Simulation summary

Formula & Symmetry & System & Functional & Remark & Result & lab value \\
\hline
BaZn2GeGa & I4mm & - & HSE06 & - & softest optical mode frequency at q = 0 (negative if unstable) 69.98 cm⁻¹ & - \\
SrAg$_4$P$_2$ & R$\bar{3}$m, No. 166 & - & PBEsol & - & average DOS within approximately ±0.2 eV of the Fermi level 0.122 states/eV per atom; Hill-averaged shear modulus G$_H$ 24.86 GPa; modulus of elasticity (Hill average) 67.44 GPa; elastic stiffness c11 142.4 GPa; elastic stiffness c12 75.55 GPa; elastic stiffness c13 45.53 GPa & - \\
Ti5TaIr2 & P-4m2 & - & HSE06 & - & calculated band gap 0.00 eV & - \\
InAs & Pa$\bar{3}$, No. 205 & - & PBEsol & without LO-TO splitting & highest optical phonon frequency at Γ 214 cm⁻¹ & InAs (F-43m): highest zone-centre phonon 217 cm⁻¹ (at room temperature, by Raman scattering) \\
TaCo2B4 & Immm & - & WC & - & average DOS within approximately ±0.2 eV of the Fermi level 0.280 states/eV per atom & - \\
In$_5$As$_2$Sb$_3$ & Imm2, No. 44 & - & PBEsol & - & bulk modulus K 47 GPa & - \\
Ta$_3$In & P4/mmm, No. 123 & under uniaxial strain of +2.4% in the [001] direction, other dimensions fixed & PBEsol & - & bulk resistivity × MFP, basal plane 13.52 10⁻¹⁶ Ω m²; ρλ product along [001] 34.59 10⁻¹⁶ Ω m²; energy difference ΔE with respect to the unstrained lattice 6.599 meV per atom; uniaxial normal stress (compression negative) 4.755 GPa & - \\
TaRh$_2$Al & Fm$\bar{3}$m, No. 225 & - & MACE-MPA-0 (machine-learned potential) & without LO-TO splitting & highest optical phonon frequency at Γ 245 cm⁻¹ & - \\
CaWSe$_4$ & I4$_1$/a, No. 88 & - & PBEsol & - & Θ$_D$ (elastic) 149.2 K & - \\
Sr$_2$CaSe$_3$ & P$\bar{3}$m1, No. 164 & - & LDA & doubtful: it includes the strain energy of another functional's geometry & E$_{form}$ -2.08 eV/atom & - \\
Cs2SrCaI6 & Fm-3m & - & DD-RSH-CAM & - & calculated band gap 5.87 eV & - \\
Ag$_6$SbAsO$_8$ & P23, No. 195 & - & HISS & doubtful: the cell and its end members may not have kept one structure & mixing enthalpy with respect to P$\bar{4}$3n Ag$_3$AsO$_4$ and P$\bar{4}$3n Ag$_3$SbO$_4$ 4.893 meV per atom & - \\
full-Heusler ZrRu$_2$Sn & - & -1% biaxial strain parallel to (001) & HISS & - & mean atomic volume 16.1 A^3/atom & - \\
ZrVBi & I4/mmm & on the lattice of ZrVSb & PBEsol & - & calculated band gap 0.00 eV & - \\
Ca$_5$MgSSe$_5$ & Cm, No. 8 & - & PBEsol & - & mean atomic volume 24.0 A^3/atom & - \\
CdHgTe$_2$ & R3m, No. 160 & - & r2SCAN & - & a 4.646 Å; c-axis lattice parameter 45.43 Å; density 6.667 g/cm³; average distance from each atom to its closest neighbor 2.841 Å & - \\
TaNb$_2$N$_3$ & P31m, No. 157 & - & rev-vdW-DF2 & - & calculated band gap 0.00 eV & - \\
La$_2$Ag$_3$AuSi$_4$ & C222, No. 21 & at 3 GPa & r2SCAN & without LO-TO splitting & highest optical phonon frequency at Γ 445 cm⁻¹ & - \\
In$_2$GaAlP$_4$ & Pm, No. 6 & uniaxial [010] strain of -3% & LDA & without LO-TO splitting & highest optical phonon frequency at Γ 430 cm⁻¹ & - \\
GdLaO$_2$ & C2/m, No. 12 & - & HSE06 & - & mean atomic volume 15.9 A^3/atom & - \\
Cd5S4Se & Cm & - & Stillinger-Weber (force field) & - & bulk modulus K 59 GPa & - \\
CaCuIn$_2$ & Cmcm, No. 63 & at 2 GPa & r²SCAN+SOC & - & calculated band gap 0.00 eV & - \\
HfTiBS & P6$_3$mc, No. 186 & - & PBEsol+DMFT & - & largest persistent d-electron local moment in the paramagnet 0.096 μB; max. instantaneous d moment 1.544 μB; quasiparticle mass enhancement 1.077 & - \\
CdHg2Zn2Se5 & R3m & +1.2% biaxial strain in the (0001) plane & r2SCAN & - & a 4.254 Å; c-axis lattice parameter 51.60 Å; density 6.401 g/cm³; average distance from each atom to its closest neighbor 2.557 Å; shortest Se–X distance (X in the first shell) 2.444 Å; largest Se–ligand distance in the first coordination shell 2.659 Å & - \\